First-principles data

With hybrid DFT (HSE06), we obtain for monoclinic K2HgCl4 (potassium mercury chloride) in C2/m, No. 12 a volume of 30 Å3/atom. Experimentally, K2HgCl4 (Pnma) has a volume of 30.60 Å³/atom (diffraction).
Calculations on a Se-on-Te substitution in cubic MgPtTe (magnesium platinum telluride) in F-43m, No. 216 (1 out of 8) with optB88-vdW (remark: doubtful: it includes the strain energy of another functional's geometry) yield an energy of substitution of 0.1 eV.
Calculations on a Zn-on-Tl substitution (next to 3 F and 3 O) in rhombohedral Tl3TeO3F3 in R3, No. 146 (1 out of 9) with DFT (r2SCAN) yield a total magnetization of the cell of 1 μ_B and a largest on-site spin moment of 0.228 μ_B.
Calculations on weberite-type Na2NiCrF7 with PET-OMat-S (machine-learned potential) yield a volume of 13 Å3/atom. Measurements on it find a volume of 12.37 Å³/atom (diffraction).
With DFT (r2SCAN), we obtain for MgYSc4 in P4/mmm an E_form of 0.0 eV per atom.
Calculations on the (010) surface of monoclinic ordered Cd0.4Zn0.6S in Cm, No. 8 (5.8 Å thick) with DFT (r2SCAN) yield a theoretical minimum vertical band gap of 2.541 eV.
With DFT (LDA), we obtain for neutral H at an interstitial site in monoclinic Nb-W-Mo compound NbW5Mo2 in C2/m, No. 12 (24-atom supercell, elemental reference states) (remark: doubtful: it includes the strain energy of another functional's geometry) a formation energy E_f of 0.0 eV.
Calculations on a free-standing 2D crystal of monoclinic Ge2PtSe2Te2 in C2/m, No. 12 (1L) with rVV10 yield an energy of cleavage of 0.4 J/m^2.
With DFT (r2SCAN), we obtain for tetragonal Cs2Rb2OAt2 in I4/mmm, No. 139 an E_form of -1.5 eV per atom.
Calculations on a neutral S monovacancy (5-fold site) in cubic Sc6ZrS8 (scandium zirconium sulfide) in Fm-3m, No. 225 (30-atom supercell) with HISS yield a density of states within about 0.4 eV of the Fermi energy of 0.371 states/eV per atom.
Calculations on monoclinic LaBiO2Se in P21/m, No. 11 with DFT-PBEsol yield a volume of 21 Å3/atom.
Calculations on hexagonal K-Na-Bi compound K2NaBi in P63/mmc, No. 194 with HISS yield a theoretical minimum vertical band gap of 0.624 eV.
With DFT-PBEsol, we obtain for the (010) surface of triclinic BaAgF5 (barium silver fluoride) in P-1, No. 2 (13.5 Å thick) a surface formation energy of 0.4 J/m^2.
With TM, we obtain for the (100) surface of tetragonal MgLaAgSi2 (magnesium lanthanum silver silicide) in I-4m2, No. 119 (4.2 Å thick) a density of states within about 0.2 eV of the Fermi energy of 0.482 states/eV per atom.
Calculations on rhombohedral Co-Pt-Ni compound Co4PtNi3 in R3m, No. 160 with DFT (r2SCAN) yield a density of states within about 0.4 eV of the Fermi energy of 0.984 states/eV per atom, a spin polarization around the Fermi energy of -71.45 % and a largest on-site spin moment of 2.002 μ_B.
With r2SCAN+SOC, we obtain for a neutral P monovacancy (site 2 of 2) in rhombohedral Zr4P3S in R-3m, No. 166 (32-atom supercell) a density of states within about 0.4 eV of the Fermi energy of 0.501 states/eV per atom.
Calculations on a slab cut parallel to the (100) plane of Sr2NiO3Cl (thickness ≈ 8 Å) with hybrid DFT (HSE06) yield a largest on-site spin moment of 1.044 μ_B.
Calculations on a neutral Pd monovacancy in cubic Pt-Pd-Au-Bi compound PtPdAuBi in F-43m, No. 216 (32-atom supercell) with hybrid DFT (HSE06) (remark: doubtful) yield a density of states within about 0.4 eV of the Fermi energy of 0.305 states/eV per atom.
Calculations on a Nb-on-Mg substitution in wurtzite MgTe (1 out of 24) with DFT (r2SCAN) (remark: doubtful: the run may have ended in a false, metastable or unconverged electronic or spin state) yield an energy of substitution of 3.7 eV.
With r2SCAN+SOC, we obtain for Si substituting for Sb (site 1 of 3) in In2Al2PSb3 in Pm (1 in 12) (remark: doubtful) an energy of substitution of 0.8 eV.
Calculations on the (100) surface of Ba2Ca2SbBiS in I4mm (10.4 Å film) with DFT (r2SCAN) yield a valence band maximum below the vacuum level of 3.0 eV.
Calculations on the (10-10) surface of hexagonal Ca-Zn-Al compound Ca2Zn3Al in P63/mmc, No. 194 (14.5 Å thick) with hybrid DFT (HSE06) yield a work function Φ of 2.9 eV.
With DFT-PBEsol, we obtain for the (100) surface of WMo2O6 in P42/mnm (4.9 Å film) a surface formation energy of 1.7 J/m^2.
Calculations on the (100) surface of Co3Pt in I4/mmm (3.6 Å film) with hybrid DFT (HSE06) yield a theoretical band gap of 0.0 eV.